First-principles data

Q: What does DFT-PBE give for PtBiSb in R3 (-1.5% biaxial strain in the (0001) plane)?
A: The calculated energy gap is 0.00 eV.

Q: What does DFT-r2SCAN give for Al4PAs2Sb in Pmm2 (+2% biaxial strain in the (001) plane)?
A: The strain-induced change in total energy is 6.470 meV/atom and the mean in-plane stress σ_∥ (positive = tensile) is 2.155 GPa.

Q: What does PET-OMat-S (machine-learned potential) give for NiCd3 in Pm-3m?
A: The B_0 is 91 GPa.

Measurements on TiO2 (P21/c) find a volume of 8.68 Å³/atom (diffraction).
Q: What does DFT-r2SCAN give for baddeleyite titanium dioxide?
A: The mean atomic volume is 9.7 A^3/atom.

Q: What does PBE+D3 give for B2PN in P-4m2 (-0.8% biaxial strain in the (001) plane)?
A: The electron effective mass m* is 0.28 mₑ.

Q: What does TPSS give for Ta2W3MoN6 in Amm2?
A: The D(E) averaged from about 0.4 eV below to about 0.4 eV above E_F is 0.451 states/eV per atom.

In experiments on WMoS2Se2 (alloy, P63/mmc), the optical gap is 1.74 eV (nanostructure, UV-Vis absorbance).
Task: estimate the HSE06@PBE result for WMoS2Se2 in Pm (-1.5% biaxial strain in the (001) plane).
Answer: calculated E_g (direct) 1.831 eV

Q: What does DFT-r2SCAN give for a sheet of Sn2SeTe (remark: doubtful: the k-points may have missed a band edge, or a crossing of bands)?
A: The electron effective mass m* is 0.11 mₑ.